Calculated properties

| Crystal | Symmetry | Case | Theory | Remark | Result | lab value |
|---|---|---|---|---|---|---|
| AlGa₄BAs₄Sb₂ | No. 8 | - | SevenNet-l3i5 (machine-learned potential) | - | ΔEf -0.15 eV per atom | - |
| cobalt metagermanate (CoGeO₃) | No. 155 | without spin polarization | r2SCAN | - | volume per atom 9.3 A^3/atom | CoGeO3 (C2/c): volume 11.11 Å³/atom (diffraction) |
| TcMnF₆ | No. 225 | ferromagnetic (111) sheets with alternating magnetization | PBEsol | doubtful: a missing or small moment may come from starting with too little spin, or none | electronic DOS in a window of about ±0.4 eV centered on the Fermi energy 1.052 states/eV per atom; energy relative to the FM-initialized state 1193 meV per Mn atom | - |
| Mg2YTaO6 | R3 | - | PBEsol | - | ΔEf -3.10 eV per atom | - |